DFT results

Within HSE06, aragonite-type EuCO$_3$ (remark: without scattering by spins) is found to have a 300 K lattice thermal conductivity (LTC) along a from the Peierls–Boltzmann equation using HSE06 of 1.93 W/(m K), a HSE06 phonon thermal conductivity in the b direction at 300 K from Boltzmann transport theory of 2.02 W/(m K), a κ$_L$ along c at 300 K (HSE06, phonon BTE) of 2.00 W/(m K), a Tr(κ$_L$)/3 of the isotope-pure crystal at 300 K from the phonon Boltzmann equation with HSE06 of 2.00 W/(m K) and a highest principal lattice thermal conductivity at 300 K from the Peierls–Boltzmann equation with the HSE06 hybrid functional of 2.02 W/(m K).
Within HSE06, orthorhombic Ga$_2$InN$_3$ [Cmc2$_1$] is found to have a 300 K lattice thermal conductivity (LTC) along a from the Peierls–Boltzmann equation using HSE06 of 66.96 W/(m K), a HSE06 phonon thermal conductivity in the b direction at 300 K from Boltzmann transport theory of 71.28 W/(m K), a κ$_L$ along c at 300 K (HSE06, phonon BTE) of 74.26 W/(m K), a thermal-conductivity-weighted median phonon mean free path at 300 K from HSE06 BTE calculations of 443.7 nm, a Tr(κ$_L$)/3 of the isotope-pure crystal at 300 K from the phonon Boltzmann equation with HSE06 of 75.25 W/(m K) and a τ$_{4ph}$⁻¹/τ$_{tot}$⁻¹ for heat-carrying phonons at T = 300 K (HSE06, Boltzmann equation) of 3.3 %.
SrGd2Se4 [I-42d] was studied in HSE06 (remark: without scattering by spins), where its 300 K lattice thermal conductivity (LTC) along a from the Peierls–Boltzmann equation using HSE06 equals 0.89 W/(m K), its HSE06 phonon thermal conductivity in the b direction at 300 K from Boltzmann transport theory equals 0.89 W/(m K), its κ$_L$ along c at 300 K (HSE06, phonon BTE) equals 0.82 W/(m K), its Tr(κ$_L$)/3 of the isotope-pure crystal at 300 K from the phonon Boltzmann equation with HSE06 equals 0.87 W/(m K) and its highest principal lattice thermal conductivity at 300 K from the Peierls–Boltzmann equation with the HSE06 hybrid functional equals 0.89 W/(m K).
tetragonal GaZn$_2$AgSe$_4$ [I-42m] was studied in HSE06, where its 300 K lattice thermal conductivity (LTC) along a from the Peierls–Boltzmann equation using HSE06 equals 3.67 W/(m K), its HSE06 phonon thermal conductivity in the b direction at 300 K from Boltzmann transport theory equals 3.67 W/(m K), its κ$_L$ along c at 300 K (HSE06, phonon BTE) equals 3.61 W/(m K), its thermal-conductivity-weighted median phonon mean free path at 300 K from HSE06 BTE calculations equals 94.2 nm, its Tr(κ$_L$)/3 of the isotope-pure crystal at 300 K from the phonon Boltzmann equation with HSE06 equals 3.69 W/(m K) and its τ$_{4ph}$⁻¹/τ$_{tot}$⁻¹ for heat-carrying phonons at T = 300 K (HSE06, Boltzmann equation) equals 18.3 %.
Within HSE06, Na2InAlTe4 [I-4] is found to have a 300 K lattice thermal conductivity (LTC) along a from the Peierls–Boltzmann equation using HSE06 of 0.97 W/(m K), a HSE06 phonon thermal conductivity in the b direction at 300 K from Boltzmann transport theory of 0.97 W/(m K), a κ$_L$ along c at 300 K (HSE06, phonon BTE) of 0.92 W/(m K), a thermal-conductivity-weighted median phonon mean free path at 300 K from HSE06 BTE calculations of 27.2 nm, a Tr(κ$_L$)/3 of the isotope-pure crystal at 300 K from the phonon Boltzmann equation with HSE06 of 0.96 W/(m K) and a τ$_{4ph}$⁻¹/τ$_{tot}$⁻¹ for heat-carrying phonons at T = 300 K (HSE06, Boltzmann equation) of 22.5 %.
triclinic Hf$_3$Lu$_4$O$_{12}$ [P-1] was studied in HSE06, where its 300 K lattice thermal conductivity (LTC) along a from the Peierls–Boltzmann equation using HSE06 equals 3.12 W/(m K), its HSE06 phonon thermal conductivity in the b direction at 300 K from Boltzmann transport theory equals 3.01 W/(m K), its κ$_L$ along c at 300 K (HSE06, phonon BTE) equals 2.66 W/(m K), its thermal-conductivity-weighted median phonon mean free path at 300 K from HSE06 BTE calculations equals 41.9 nm, its Tr(κ$_L$)/3 of the isotope-pure crystal at 300 K from the phonon Boltzmann equation with HSE06 equals 3.02 W/(m K) and its τ$_{4ph}$⁻¹/τ$_{tot}$⁻¹ for heat-carrying phonons at T = 300 K (HSE06, Boltzmann equation) equals 14.1 %.
tetragonal ordered Mg$_{0.5}$Zn$_{0.5}$S [P-4m2] was studied in HSE06, where its 300 K lattice thermal conductivity (LTC) along a from the Peierls–Boltzmann equation using HSE06 equals 18.72 W/(m K), its HSE06 phonon thermal conductivity in the b direction at 300 K from Boltzmann transport theory equals 18.72 W/(m K), its κ$_L$ along c at 300 K (HSE06, phonon BTE) equals 14.92 W/(m K), its thermal-conductivity-weighted median phonon mean free path at 300 K from HSE06 BTE calculations equals 90.5 nm, its Tr(κ$_L$)/3 of the isotope-pure crystal at 300 K from the phonon Boltzmann equation with HSE06 equals 18.40 W/(m K) and its τ$_{4ph}$⁻¹/τ$_{tot}$⁻¹ for heat-carrying phonons at T = 300 K (HSE06, Boltzmann equation) equals 9.3 %.
cubic Ta$_2$Cd$_2$O$_7$ [Fd-3m] was studied in HSE06, where its 300 K lattice thermal conductivity (LTC) along a from the Peierls–Boltzmann equation using HSE06 equals 1.96 W/(m K), its HSE06 phonon thermal conductivity in the b direction at 300 K from Boltzmann transport theory equals 1.96 W/(m K), its κ$_L$ along c at 300 K (HSE06, phonon BTE) equals 1.96 W/(m K), its thermal-conductivity-weighted median phonon mean free path at 300 K from HSE06 BTE calculations equals 1.7 nm, its Tr(κ$_L$)/3 of the isotope-pure crystal at 300 K from the phonon Boltzmann equation with HSE06 equals 1.96 W/(m K) and its τ$_{4ph}$⁻¹/τ$_{tot}$⁻¹ for heat-carrying phonons at T = 300 K (HSE06, Boltzmann equation) equals 27.1 %.
Within HSE06, α-GaAgO$_2$ [R-3m] is found to have a 300 K lattice thermal conductivity (LTC) along a from the Peierls–Boltzmann equation using HSE06 of 18.93 W/(m K), a HSE06 phonon thermal conductivity in the b direction at 300 K from Boltzmann transport theory of 18.93 W/(m K), a κ$_L$ along c at 300 K (HSE06, phonon BTE) of 28.34 W/(m K), a thermal-conductivity-weighted median phonon mean free path at 300 K from HSE06 BTE calculations of 45.0 nm, a Tr(κ$_L$)/3 of the isotope-pure crystal at 300 K from the phonon Boltzmann equation with HSE06 of 22.34 W/(m K) and a τ$_{4ph}$⁻¹/τ$_{tot}$⁻¹ for heat-carrying phonons at T = 300 K (HSE06, Boltzmann equation) of 14.2 %.
Within HSE06, cubic Sn$_3$La$_4$ [I-43d] (remark: without scattering by electrons; metallic, and in good metals electrons carry most of the heat; the lattice part leaves out scattering by electrons, so may be too high) is found to have a 300 K lattice thermal conductivity (LTC) along a from the Peierls–Boltzmann equation using HSE06 of 2.06 W/(m K), a HSE06 phonon thermal conductivity in the b direction at 300 K from Boltzmann transport theory of 2.06 W/(m K), a κ$_L$ along c at 300 K (HSE06, phonon BTE) of 2.06 W/(m K), a Tr(κ$_L$)/3 of the isotope-pure crystal at 300 K from the phonon Boltzmann equation with HSE06 of 2.08 W/(m K) and a highest principal lattice thermal conductivity at 300 K from the Peierls–Boltzmann equation with the HSE06 hybrid functional of 2.06 W/(m K).
Within HSE06, monoclinic GeAsN$_3$ [P2$_1$] is found to have a 300 K lattice thermal conductivity (LTC) along a from the Peierls–Boltzmann equation using HSE06 of 47.23 W/(m K), a HSE06 phonon thermal conductivity in the b direction at 300 K from Boltzmann transport theory of 50.38 W/(m K), a κ$_L$ along c at 300 K (HSE06, phonon BTE) of 43.83 W/(m K), a thermal-conductivity-weighted median phonon mean free path at 300 K from HSE06 BTE calculations of 226.8 nm, a Tr(κ$_L$)/3 of the isotope-pure crystal at 300 K from the phonon Boltzmann equation with HSE06 of 47.96 W/(m K) and a τ$_{4ph}$⁻¹/τ$_{tot}$⁻¹ for heat-carrying phonons at T = 300 K (HSE06, Boltzmann equation) of 6.2 %.
Within HSE06, tetragonal Cu$_2$CaO$_4$ [I4$_1$/a] is found to have a 300 K lattice thermal conductivity (LTC) along a from the Peierls–Boltzmann equation using HSE06 of 12.82 W/(m K), a HSE06 phonon thermal conductivity in the b direction at 300 K from Boltzmann transport theory of 12.82 W/(m K), a κ$_L$ along c at 300 K (HSE06, phonon BTE) of 18.72 W/(m K), a thermal-conductivity-weighted median phonon mean free path at 300 K from HSE06 BTE calculations of 54.4 nm, a Tr(κ$_L$)/3 of the isotope-pure crystal at 300 K from the phonon Boltzmann equation with HSE06 of 14.96 W/(m K) and a τ$_{4ph}$⁻¹/τ$_{tot}$⁻¹ for heat-carrying phonons at T = 300 K (HSE06, Boltzmann equation) of 3.9 %.
Within HSE06, rhombohedral GaSc$_3$O$_6$ [R-3] is found to have a 300 K lattice thermal conductivity (LTC) along a from the Peierls–Boltzmann equation using HSE06 of 12.65 W/(m K), a HSE06 phonon thermal conductivity in the b direction at 300 K from Boltzmann transport theory of 12.65 W/(m K), a κ$_L$ along c at 300 K (HSE06, phonon BTE) of 11.68 W/(m K), a thermal-conductivity-weighted median phonon mean free path at 300 K from HSE06 BTE calculations of 61.0 nm, a Tr(κ$_L$)/3 of the isotope-pure crystal at 300 K from the phonon Boltzmann equation with HSE06 of 12.36 W/(m K) and a τ$_{4ph}$⁻¹/τ$_{tot}$⁻¹ for heat-carrying phonons at T = 300 K (HSE06, Boltzmann equation) of 3.0 %.
orthorhombic LiGe$_2$N$_3$ [Cmc2$_1$] was studied in HSE06, where its 300 K lattice thermal conductivity (LTC) along a from the Peierls–Boltzmann equation using HSE06 equals 37.64 W/(m K), its HSE06 phonon thermal conductivity in the b direction at 300 K from Boltzmann transport theory equals 50.04 W/(m K), its κ$_L$ along c at 300 K (HSE06, phonon BTE) equals 56.73 W/(m K), its thermal-conductivity-weighted median phonon mean free path at 300 K from HSE06 BTE calculations equals 171.0 nm, its Tr(κ$_L$)/3 of the isotope-pure crystal at 300 K from the phonon Boltzmann equation with HSE06 equals 53.74 W/(m K) and its τ$_{4ph}$⁻¹/τ$_{tot}$⁻¹ for heat-carrying phonons at T = 300 K (HSE06, Boltzmann equation) equals 2.5 %.
Within HSE06, monoclinic Y$_4$N$_2$S$_3$ [C2/m] is found to have a 300 K lattice thermal conductivity (LTC) along a from the Peierls–Boltzmann equation using HSE06 of 6.67 W/(m K), a HSE06 phonon thermal conductivity in the b direction at 300 K from Boltzmann transport theory of 13.37 W/(m K), a κ$_L$ along c at 300 K (HSE06, phonon BTE) of 7.01 W/(m K), a thermal-conductivity-weighted median phonon mean free path at 300 K from HSE06 BTE calculations of 54.5 nm, a Tr(κ$_L$)/3 of the isotope-pure crystal at 300 K from the phonon Boltzmann equation with HSE06 of 8.96 W/(m K) and a τ$_{4ph}$⁻¹/τ$_{tot}$⁻¹ for heat-carrying phonons at T = 300 K (HSE06, Boltzmann equation) of 6.1 %.
Within HSE06, monoclinic ordered Ga$_{0.75}$Al$_{0.25}$N [Pm] is found to have a 300 K lattice thermal conductivity (LTC) along a from the Peierls–Boltzmann equation using HSE06 of 128.75 W/(m K), a HSE06 phonon thermal conductivity in the b direction at 300 K from Boltzmann transport theory of 167.75 W/(m K), a κ$_L$ along c at 300 K (HSE06, phonon BTE) of 134.38 W/(m K), a thermal-conductivity-weighted median phonon mean free path at 300 K from HSE06 BTE calculations of 615.7 nm, a Tr(κ$_L$)/3 of the isotope-pure crystal at 300 K from the phonon Boltzmann equation with HSE06 of 154.74 W/(m K) and a τ$_{4ph}$⁻¹/τ$_{tot}$⁻¹ for heat-carrying phonons at T = 300 K (HSE06, Boltzmann equation) of 2.7 %.
Within HSE06, orthorhombic La$_2$CN$_3$Cl [Cmmm] is found to have a 300 K lattice thermal conductivity (LTC) along a from the Peierls–Boltzmann equation using HSE06 of 1.78 W/(m K), a HSE06 phonon thermal conductivity in the b direction at 300 K from Boltzmann transport theory of 2.08 W/(m K), a κ$_L$ along c at 300 K (HSE06, phonon BTE) of 4.67 W/(m K), a thermal-conductivity-weighted median phonon mean free path at 300 K from HSE06 BTE calculations of 8.6 nm, a Tr(κ$_L$)/3 of the isotope-pure crystal at 300 K from the phonon Boltzmann equation with HSE06 of 2.85 W/(m K) and a τ$_{4ph}$⁻¹/τ$_{tot}$⁻¹ for heat-carrying phonons at T = 300 K (HSE06, Boltzmann equation) of 19.3 %.
trigonal Fe$_4$SrBaO$_8$ [P-31m] was studied in HSE06 (remark: without scattering by spins), where its 300 K lattice thermal conductivity (LTC) along a from the Peierls–Boltzmann equation using HSE06 equals 1.47 W/(m K), its HSE06 phonon thermal conductivity in the b direction at 300 K from Boltzmann transport theory equals 1.47 W/(m K), its κ$_L$ along c at 300 K (HSE06, phonon BTE) equals 1.11 W/(m K), its Tr(κ$_L$)/3 of the isotope-pure crystal at 300 K from the phonon Boltzmann equation with HSE06 equals 1.35 W/(m K) and its highest principal lattice thermal conductivity at 300 K from the Peierls–Boltzmann equation with the HSE06 hybrid functional equals 1.47 W/(m K).
Within HSE06, rhombohedral CaGeO$_3$ [R-3] is found to have a 300 K lattice thermal conductivity (LTC) along a from the Peierls–Boltzmann equation using HSE06 of 10.90 W/(m K), a HSE06 phonon thermal conductivity in the b direction at 300 K from Boltzmann transport theory of 10.90 W/(m K), a κ$_L$ along c at 300 K (HSE06, phonon BTE) of 7.69 W/(m K), a thermal-conductivity-weighted median phonon mean free path at 300 K from HSE06 BTE calculations of 47.5 nm, a Tr(κ$_L$)/3 of the isotope-pure crystal at 300 K from the phonon Boltzmann equation with HSE06 of 9.92 W/(m K) and a τ$_{4ph}$⁻¹/τ$_{tot}$⁻¹ for heat-carrying phonons at T = 300 K (HSE06, Boltzmann equation) of 2.9 %.
Within HSE06, gamma-Si$_3$N$_4$ [Fd-3m] is found to have a 300 K lattice thermal conductivity (LTC) along a from the Peierls–Boltzmann equation using HSE06 of 135.34 W/(m K), a HSE06 phonon thermal conductivity in the b direction at 300 K from Boltzmann transport theory of 135.34 W/(m K), a κ$_L$ along c at 300 K (HSE06, phonon BTE) of 135.34 W/(m K), a thermal-conductivity-weighted median phonon mean free path at 300 K from HSE06 BTE calculations of 272.6 nm, a Tr(κ$_L$)/3 of the isotope-pure crystal at 300 K from the phonon Boltzmann equation with HSE06 of 139.30 W/(m K) and a τ$_{4ph}$⁻¹/τ$_{tot}$⁻¹ for heat-carrying phonons at T = 300 K (HSE06, Boltzmann equation) of 1.4 %. Experiment gives Si3N4 (P63/m) a thermal conductivity of 69 W/(m K) (in the basal plane, 300 K). Experiment gives Si3N4 (β, P63/m) a thermal conductivity of 180 W/(m K) (along c, from thermal diffusivity).
Y2CSe [R-3m] was studied in HSE06, where its 300 K lattice thermal conductivity (LTC) along a from the Peierls–Boltzmann equation using HSE06 equals 8.89 W/(m K), its HSE06 phonon thermal conductivity in the b direction at 300 K from Boltzmann transport theory equals 8.89 W/(m K), its κ$_L$ along c at 300 K (HSE06, phonon BTE) equals 9.15 W/(m K), its thermal-conductivity-weighted median phonon mean free path at 300 K from HSE06 BTE calculations equals 21.5 nm, its Tr(κ$_L$)/3 of the isotope-pure crystal at 300 K from the phonon Boltzmann equation with HSE06 equals 9.32 W/(m K) and its τ$_{4ph}$⁻¹/τ$_{tot}$⁻¹ for heat-carrying phonons at T = 300 K (HSE06, Boltzmann equation) equals 7.5 %.
stannite GaZn$_2$CuS$_4$ was studied in HSE06, where its 300 K lattice thermal conductivity (LTC) along a from the Peierls–Boltzmann equation using HSE06 equals 14.59 W/(m K), its HSE06 phonon thermal conductivity in the b direction at 300 K from Boltzmann transport theory equals 14.59 W/(m K), its κ$_L$ along c at 300 K (HSE06, phonon BTE) equals 15.34 W/(m K), its thermal-conductivity-weighted median phonon mean free path at 300 K from HSE06 BTE calculations equals 285.8 nm, its Tr(κ$_L$)/3 of the isotope-pure crystal at 300 K from the phonon Boltzmann equation with HSE06 equals 15.04 W/(m K) and its τ$_{4ph}$⁻¹/τ$_{tot}$⁻¹ for heat-carrying phonons at T = 300 K (HSE06, Boltzmann equation) equals 14.9 %.
Within HSE06, monoclinic In$_2$Ba$_3$P$_4$ [C2/c] is found to have a 300 K lattice thermal conductivity (LTC) along a from the Peierls–Boltzmann equation using HSE06 of 1.34 W/(m K), a HSE06 phonon thermal conductivity in the b direction at 300 K from Boltzmann transport theory of 1.29 W/(m K), a κ$_L$ along c at 300 K (HSE06, phonon BTE) of 1.15 W/(m K), a thermal-conductivity-weighted median phonon mean free path at 300 K from HSE06 BTE calculations of 41.2 nm, a Tr(κ$_L$)/3 of the isotope-pure crystal at 300 K from the phonon Boltzmann equation with HSE06 of 1.26 W/(m K) and a τ$_{4ph}$⁻¹/τ$_{tot}$⁻¹ for heat-carrying phonons at T = 300 K (HSE06, Boltzmann equation) of 12.6 %.
tetragonal Al$_2$CuAgSe$_4$ [I-42m] was studied in HSE06, where its 300 K lattice thermal conductivity (LTC) along a from the Peierls–Boltzmann equation using HSE06 equals 3.01 W/(m K), its HSE06 phonon thermal conductivity in the b direction at 300 K from Boltzmann transport theory equals 3.01 W/(m K), its κ$_L$ along c at 300 K (HSE06, phonon BTE) equals 2.21 W/(m K), its thermal-conductivity-weighted median phonon mean free path at 300 K from HSE06 BTE calculations equals 50.4 nm, its Tr(κ$_L$)/3 of the isotope-pure crystal at 300 K from the phonon Boltzmann equation with HSE06 equals 2.76 W/(m K) and its τ$_{4ph}$⁻¹/τ$_{tot}$⁻¹ for heat-carrying phonons at T = 300 K (HSE06, Boltzmann equation) equals 20.3 %.
monoclinic Sn$_2$Cd$_2$AsP$_3$ [C2] was studied in HSE06, where its 300 K lattice thermal conductivity (LTC) along a from the Peierls–Boltzmann equation using HSE06 equals 15.04 W/(m K), its HSE06 phonon thermal conductivity in the b direction at 300 K from Boltzmann transport theory equals 13.19 W/(m K), its κ$_L$ along c at 300 K (HSE06, phonon BTE) equals 14.66 W/(m K), its thermal-conductivity-weighted median phonon mean free path at 300 K from HSE06 BTE calculations equals 401.1 nm, its Tr(κ$_L$)/3 of the isotope-pure crystal at 300 K from the phonon Boltzmann equation with HSE06 equals 14.87 W/(m K) and its τ$_{4ph}$⁻¹/τ$_{tot}$⁻¹ for heat-carrying phonons at T = 300 K (HSE06, Boltzmann equation) equals 14.3 %.
Within HSE06, rhombohedral Gd$_2$H$_4$S [R-3m] (remark: without scattering by spins) is found to have a 300 K lattice thermal conductivity (LTC) along a from the Peierls–Boltzmann equation using HSE06 of 17.65 W/(m K), a HSE06 phonon thermal conductivity in the b direction at 300 K from Boltzmann transport theory of 17.65 W/(m K), a κ$_L$ along c at 300 K (HSE06, phonon BTE) of 12.52 W/(m K), a Tr(κ$_L$)/3 of the isotope-pure crystal at 300 K from the phonon Boltzmann equation with HSE06 of 16.71 W/(m K) and a highest principal lattice thermal conductivity at 300 K from the Peierls–Boltzmann equation with the HSE06 hybrid functional of 17.65 W/(m K).
Within HSE06, rhombohedral La$_2$OSeF$_2$ [R-3m] is found to have a 300 K lattice thermal conductivity (LTC) along a from the Peierls–Boltzmann equation using HSE06 of 3.26 W/(m K), a HSE06 phonon thermal conductivity in the b direction at 300 K from Boltzmann transport theory of 3.26 W/(m K), a κ$_L$ along c at 300 K (HSE06, phonon BTE) of 2.09 W/(m K), a thermal-conductivity-weighted median phonon mean free path at 300 K from HSE06 BTE calculations of 14.2 nm, a Tr(κ$_L$)/3 of the isotope-pure crystal at 300 K from the phonon Boltzmann equation with HSE06 of 2.89 W/(m K) and a τ$_{4ph}$⁻¹/τ$_{tot}$⁻¹ for heat-carrying phonons at T = 300 K (HSE06, Boltzmann equation) of 8.9 %.
tetragonal Sn$_2$TiO$_6$ [P4$_2$/mnm] was studied in HSE06, where its 300 K lattice thermal conductivity (LTC) along a from the Peierls–Boltzmann equation using HSE06 equals 17.16 W/(m K), its HSE06 phonon thermal conductivity in the b direction at 300 K from Boltzmann transport theory equals 17.16 W/(m K), its κ$_L$ along c at 300 K (HSE06, phonon BTE) equals 20.95 W/(m K), its thermal-conductivity-weighted median phonon mean free path at 300 K from HSE06 BTE calculations equals 60.1 nm, its Tr(κ$_L$)/3 of the isotope-pure crystal at 300 K from the phonon Boltzmann equation with HSE06 equals 18.87 W/(m K) and its τ$_{4ph}$⁻¹/τ$_{tot}$⁻¹ for heat-carrying phonons at T = 300 K (HSE06, Boltzmann equation) equals 4.0 %.
Within HSE06, orthorhombic FeCaOSe [Pnma] (remark: without scattering by spins) is found to have a 300 K lattice thermal conductivity (LTC) along a from the Peierls–Boltzmann equation using HSE06 of 6.03 W/(m K), a HSE06 phonon thermal conductivity in the b direction at 300 K from Boltzmann transport theory of 6.12 W/(m K), a κ$_L$ along c at 300 K (HSE06, phonon BTE) of 4.42 W/(m K), a Tr(κ$_L$)/3 of the isotope-pure crystal at 300 K from the phonon Boltzmann equation with HSE06 of 5.59 W/(m K) and a highest principal lattice thermal conductivity at 300 K from the Peierls–Boltzmann equation with the HSE06 hybrid functional of 6.12 W/(m K).
Within HSE06, orthorhombic K$_2$SiAs$_2$ [Ibam] is found to have a 300 K lattice thermal conductivity (LTC) along a from the Peierls–Boltzmann equation using HSE06 of 0.93 W/(m K), a HSE06 phonon thermal conductivity in the b direction at 300 K from Boltzmann transport theory of 0.77 W/(m K), a κ$_L$ along c at 300 K (HSE06, phonon BTE) of 2.51 W/(m K), a thermal-conductivity-weighted median phonon mean free path at 300 K from HSE06 BTE calculations of 16.4 nm, a Tr(κ$_L$)/3 of the isotope-pure crystal at 300 K from the phonon Boltzmann equation with HSE06 of 1.42 W/(m K) and a τ$_{4ph}$⁻¹/τ$_{tot}$⁻¹ for heat-carrying phonons at T = 300 K (HSE06, Boltzmann equation) of 12.4 %.
Within HSE06, tetragonal Ga$_2$CuAsTe$_2$ [I-4m2] is found to have a 300 K lattice thermal conductivity (LTC) along a from the Peierls–Boltzmann equation using HSE06 of 13.84 W/(m K), a HSE06 phonon thermal conductivity in the b direction at 300 K from Boltzmann transport theory of 13.84 W/(m K), a κ$_L$ along c at 300 K (HSE06, phonon BTE) of 7.62 W/(m K), a thermal-conductivity-weighted median phonon mean free path at 300 K from HSE06 BTE calculations of 107.8 nm, a Tr(κ$_L$)/3 of the isotope-pure crystal at 300 K from the phonon Boltzmann equation with HSE06 of 12.09 W/(m K) and a τ$_{4ph}$⁻¹/τ$_{tot}$⁻¹ for heat-carrying phonons at T = 300 K (HSE06, Boltzmann equation) of 14.3 %.
Within HSE06, cubic Pt$_2$Nd$_2$O$_7$ [Fd-3m] is found to have a 300 K lattice thermal conductivity (LTC) along a from the Peierls–Boltzmann equation using HSE06 of 14.25 W/(m K), a HSE06 phonon thermal conductivity in the b direction at 300 K from Boltzmann transport theory of 14.25 W/(m K), a κ$_L$ along c at 300 K (HSE06, phonon BTE) of 14.25 W/(m K), a thermal-conductivity-weighted median phonon mean free path at 300 K from HSE06 BTE calculations of 147.8 nm, a Tr(κ$_L$)/3 of the isotope-pure crystal at 300 K from the phonon Boltzmann equation with HSE06 of 14.44 W/(m K) and a τ$_{4ph}$⁻¹/τ$_{tot}$⁻¹ for heat-carrying phonons at T = 300 K (HSE06, Boltzmann equation) of 5.3 %.